{"formula": "Ruddlesden–Popper Sr3Ti2O7", "sg": "I4/mmm", "xc": "PBEsol", "calculated band-gap energy [eV]": 1.9, "measured": "band gap 3.44 eV (powder, 295 K, diffuse reflectance)"}